Calculated properties

| crystal | space group | case | method | remark | result | measured |
|---|---|---|---|---|---|---|
| Mn2IrAu (110) surface | P4/mmm | 7.9 Å film | PBE | not the ground state | work function 4.3 eV | - |
| Al10As2Sb5P3 | Pm | - | PET-OMAD-S (machine-learned potential) | - | bulk modulus 62 GPa | - |
| pyrite-type palladium diselenide (001) surface | - | 9.3 Å film | PBEsol | doubtful | density of states within about 0.2 eV of the Fermi level 0.455 states/eV per atom | - |
| NaBiH6 | R-3 | neutral Bi-on-Na antisite, under -1.5% of biaxial strain in the (0001) plane, 32-atom cell, from the pure elements | PBE | doubtful | defect formation energy 0.7 eV | - |
| PbZnSeTe | R3m | - | PET-MAD-S 1.6+D3(BJ) (machine-learned potential) | - | shear modulus (Hill average) 11.83 GPa; Young's modulus (Hill average) 30.34 GPa; elastic constant C11 63.60 GPa; elastic constant C12 22.75 GPa; elastic constant C13 8.94 GPa; elastic constant C33 26.20 GPa | - |
| corundum-type diindium trioxide (0001) surface | R-3c | 4.9 Å film | PBE0@PBE | - | calculated band gap 3.3 eV | bulk In2O3 (corundum type, R-3c): band gap 3.0 eV (approximate) |
| t-hafnium(IV) oxide | - | - | HSE06@PBE | - | calculated widest gap near the Fermi level 6.542 eV; calculated gap between filled and empty levels 6.542 eV | HfO2 (phase not stated): band gap 5.8 eV (approximate) |
| MgCdAl4O8 | F-43m | neutral antisite Mg on the Al sublattice (MgAl), 28-atom cell | r²SCAN | - | mean outward shift of the defect site's first shell of neighbours 0.118 Å; largest shift of a host atom 0.164 Å | - |
| vanadium(II) selenide (VSe) | - | (11-20)-oriented film, about 7 Å thick | HSE06 | not the ground state | largest spin moment on one atom 2.550 μB | - |
| palladium ditelluride (PdTe2) | Pa-3 | (001) facet, 10.2 Å film | PBE | - | surface energy 0.3 J/m2 | - |
| hexagonal diamond elemental silicon (0001) surface | - | 15.9 Å film, hydrogen-capped | HSE06@PBE | - | calculated band gap 1.2 eV | bulk Si (4-layer polytype, P63/mmc): band gap 1.2 eV (optical transmission) |
| In4P3As | I212121 | - | PBE | - | volume 27 Å³/atom | - |
| RuNiAgAl2 | I4mm | Pt substitutional on Ag (PtAg), 1 in 5 | PBEsol | - | substitution energy -1.1 eV | - |
| Mg10Al3In | Cm | - | LDA | doubtful: it includes the strain energy of another functional's geometry | energy of formation 0.0 eV/atom | - |
| HfTiSSe3 | P3m1 | neutral native Ti interstitial (Ti_i), 24-atom cell | r2SCAN+rVV10 | - | density of states within about 0.4 eV of the Fermi level 0.382 states/eV per atom | - |
| Hf3Ti3Cr2N8 | Immm | - | SCAN | doubtful: it includes the strain energy of another functional's geometry | energy of formation -1.7 eV/atom | - |
| WHfSTe3 | - | isolated sheet | PBEsol | doubtful | work function 4.9 eV | - |
| 2H graphite (carbon) | - | isolated sheet, 2 layers | HSE03 | - | calculated band gap 0.0 eV | C (P63/mmc): band gap 0.0 eV (film, 1 layer, electrical transport in field-effect transistors) |
| Al2PAs | R3m | - | HSEsol | - | calculated band gap 2.0 eV | - |
| ZrGeTe (100) surface | P4/nmm | 3.9 Å film | HSE06 | - | work function 4.5 eV | - |
| Ta2O5 | Cmmm | (010) surface, 19.7 Å film | HSE06@PBE | - | ionization energy 6.8 eV | - |
| MgCdS2 | P4/mmm | P substitutional on S (PS) (next to 2 Cd and 4 Mg), 1 in 16 | HSEsol | doubtful | net spin moment of the cell 0.497 μB; largest spin moment on one atom 0.119 μB | - |
| NiSi2 | Fm-3m | (311) surface, 8.1 Å film | vdW-DF2 | - | calculated band gap 0.0 eV | - |
| MgSiP2O8 | Amm2 | neutral P-site vacancy (VP) (site 2 of 2), 24-atom cell | SCAN | - | net spin moment of the cell 3 μB; largest spin moment on one atom 0.720 μB | - |
| TaWMo | I4mm | (100) surface, 7.9 Å film | r2SCAN+rVV10 | - | density of states within about 0.2 eV of the Fermi level 1.014 states/eV per atom | - |
| Ge4BiSb3Se10 | Pm | - | TPSS | doubtful: the gap is so narrow that the bands may be crossed or inverted | calculated band gap 0.1 eV | - |
| BiSbSe3 | R3m | isolated sheet, 1 layer | PBE+D3(BJ) | doubtful | electron affinity 5.0 eV | - |
| Li5CuO2S | P4/mmm | As substituting for S, 1 in 4 | vdW-DF-cx | doubtful | net spin moment of the cell 0.332 μB; largest spin moment on one atom 0.170 μB | - |
| Pt2AgCu3 | Amm2 | - | PBEsol | - | lattice constant a 3.828 Å; lattice constant b 3.692 Å; lattice constant c 11.56 Å; density 13.99 g/cm³; mean distance to the nearest neighbour 2.651 Å; shortest distance between two atoms 2.636 Å | - |
| wurtzite HgSe | P63mc | (10-10) surface, 15.1 Å film | PBEsol | doubtful: the gap is so narrow that the bands may be crossed or inverted | calculated band gap 0.1 eV | bulk HgSe (F-43m): band gap 0.0 eV (zero-gap material) |
| InGaAl2N4 | Pm | Hg substitutional on Ga (HgGa), 1 in 4 | PBE | - | calculated widest gap near the Fermi level 1.622 eV; calculated gap between filled and empty levels 0.000 eV | - |
| BiSbSeTe2 | P-1 | neutral Se-site vacancy (VSe), 30-atom cell, from the pure elements | PBE+D3(BJ) | - | defect formation energy 2.0 eV | - |